Formula & Space group & Case & observed & Theory & Remark & Result \\
\hline
SnZr$_2$HfS$_8$ & Cm, monoclinic & free-standing 2D crystal, 1-layer & - & r²SCAN+D3(BJ) & - & mean distance to the nearest neighbour 2.542 Å; height between the outermost atoms 3.095 Å; lattice constant a 3.655 Å; lattice constant b 12.72 Å \\
GeCO$_4$ & Cc, monoclinic & - & - & rev-vdW-DF2 & doubtful: it includes the strain energy of another functional's geometry & formation energy -1.31 eV per atom \\
SnPt$_2$Mn$_2$Sb & R3m, rhombohedral & - & - & DFT (PBEsol) & - & lattice constant a 4.326 Å; lattice constant c 21.21 Å \\
NiPdCo & P3m1, trigonal & - & - & DFT (PBEsol) & - & volume 12.0 Å³ per atom \\
GeO$_2$ (0 0 1) & P4$_3$2$_1$2, tetragonal & 9.1 Å thick & - & HSE06@PBE & - & ionization potential 9.50 eV \\
Hf3TiN4 & Pm-3m & Zr substituting for Ti, 1 in 4 & - & SCAN & - & density of states within about 0.4 eV of the Fermi level 0.326 states/eV per atom \\
RhLi$_4$H$_4$ & I4/m, tetragonal & iridium-on-rhodium substitution, 1 out of 4 & - & DFT (r2SCAN) & doubtful: it includes the strain energy of another functional's geometry & substitution energy -0.05 eV \\
Al$_7$GaAs$_8$ & P-4m2, tetragonal & - & - & r²SCAN+rVV10 & - & theoretical widest gap near the Fermi level 1.760 eV; theoretical gap between filled and empty levels 1.760 eV \\
Sn3Si5Ge4 & P31m & - & - & PET-OMat-S (machine-learned potential) & - & shear modulus (Hill average) 38.59 GPa; Young's modulus (Hill average) 94.83 GPa; highest zone-centre vibration of the computed cell 364.6 cm⁻¹; energy of mixing from SnGe3 and SnSi3 in the P3m1 structure 12.14 meV/atom; Poisson's ratio (Hill average) 0.229; Vickers hardness (empirical estimate) 5.826 GPa \\
galena (PbS) & Fm-3m & neutral S vacancy, 32-atom cell, Pb-rich & - & DFT (PBEsol) & - & formation energy 0.96 eV \\
Pt$_2$GeSi & Pmc2$_1$, orthorhombic & - & - & DFT (r2SCAN) & doubtful: it includes the strain energy of another functional's geometry & formation energy -0.56 eV per atom \\
Sb$_2$S$_3$ & R-3m, rhombohedral & free-standing 2D crystal, 2-layer-thick film & - & HSEsol & - & electron affinity 5.15 eV \\
Ti3SnS8 & P-3m1 & sheet, 2 layers & - & r²SCAN+rVV10 & doubtful: so small a gap may close between the k-points & theoretical band gap 0.04 eV \\
VTaO$_5$ & Pmn2$_1$, orthorhombic & - & VTaO5 (Pnma): volume 16.19 Å³/atom (diffraction) & PET-OMAD-S (machine-learned potential) & - & volume 12.9 Å³ per atom \\
SnGeSi & P3m1, trigonal & gallium-on-tin substitution (next to 3 Ge and 1 Si), 25% Ga substitution & - & DFT-LDA & - & density of states within about 0.4 eV of the Fermi level 0.176 states/eV per atom \\
Sn$_2$TiSiO$_8$ & P3m1, trigonal & - & - & WC & - & hole mass (harmonic mean over directions) 3.078 m_e \\